Compound; Space group; Case; Theory; Remark; Result; expt.
C3H5NSe2; P-1; -; rev-vdW-DF2; -; calculated minimum direct band gap 2.535 eV; -
CFI3; Pnma; -; r2SCAN0; -; calculated minimum direct band gap 3.723 eV; -
Ca3MgO16W4; C2; -; HSE06 hybrid DFT; -; calculated minimum direct band gap 4.932 eV; -
SnHg3S4; P-43m; +2% biaxial strain in the (001) plane, other dimensions held; evGW0@PBEsol; -; calculated minimum direct band gap 1.567 eV; -
Cs2IrO6Rb; Fm-3m; -; HSE06 hybrid DFT; -; calculated minimum direct band gap 1.457 eV; -
CaGeO7SiTi; P1; using the CaZrSiGeO7 cell parameters; DD-PBE0; -; calculated minimum direct band gap 5.178 eV; -
AlCuS2; R-3m; on the lattice of ScCuS2; GGA-PBEsol; -; calculated minimum direct band gap 1.895 eV; unstrained AlCuS2 (I-42d): band gap = 3.45 eV
Mg3Se5TeZn3; P3m1; -; r2SCAN meta-GGA; -; calculated minimum direct band gap 1.351 eV; -
Hf4S2Se10TiZr; P1; under biaxial strain of +3% in the (001) plane; rev-vdW-DF2; -; calculated minimum direct band gap 0.249 eV; -
chalcopyrite MgSiAs2; I-42d; -3% biaxial strain in the (100) plane; DFT-LDA; -; calculated minimum direct band gap 1.042 eV; unstrained MgSiAs2 (I-42d): band gap = 1.83 eV
tetradymite-type Sb2SeTe2; -; -; HSE06+D3(BJ); -; calculated minimum direct band gap 0.297 eV; band gap = 0.34 eV (296 K, optical transmission)
C42H24N16O2; P-1; -; TPSSh; -; calculated minimum direct band gap 0.209 eV; -
HfPd2Se6; C2/m; -; r2SCAN meta-GGA; doubtful: the gap is so narrow that the bands may be crossed or inverted; calculated minimum direct band gap 0.683 eV; -
C6H4BCl3N2Se; C2/m; 4.5 GPa; HSE06+D3(BJ); -; calculated minimum direct band gap 2.074 eV; -
Al6Se5S; P3m1; +1.5% biaxial strain in the (0001) plane; EV93; -; calculated minimum direct band gap 2.381 eV; -
CrKLiO4; I-4; under biaxial strain of -1% in the (001) plane; HSE03; -; "calculated minimum direct band gap 4.369 eV; direction-averaged hole mass mh (harmonic mean) 5.332 m_e"; -
In6TaVO8; Pmm2; +0.8% biaxial strain in the (001) plane; HSE06 hybrid DFT; -; "calculated minimum direct band gap 2.315 eV; strain-induced change in total energy 0.380 meV atom⁻¹; average in-plane stress (tensile positive) 0.453 GPa"; -
Hf2S4Se2Sn; P3m1; under biaxial strain of +1.5% in the (0001) plane; HSE06+D3(BJ); -; "calculated minimum direct band gap 2.180 eV; median photon energy hν for optical transitions 5.688 eV"; -
Mg3V2O8; Cmce; -; HSE06 hybrid DFT; -; calculated minimum direct band gap 4.910 eV; optical gap = 3.85 eV (fundamental absorption boundary, optical absorption)
Ca2PH; P4/nmm; -; PBE0; -; calculated minimum direct band gap 2.995 eV; -
B4N5Sc; I-4; -; r2SCAN meta-GGA; -; calculated minimum direct band gap 4.337 eV; -
C8H10FNO; P-1; -; HSE06+D3; -; calculated minimum direct band gap 4.130 eV; -
F6HgNi; R-3; -; HSE06 hybrid DFT; -; calculated minimum direct band gap 3.104 eV; -
ClFN2Sr4; R-3m; -; TASK; -; calculated minimum direct band gap 3.163 eV; -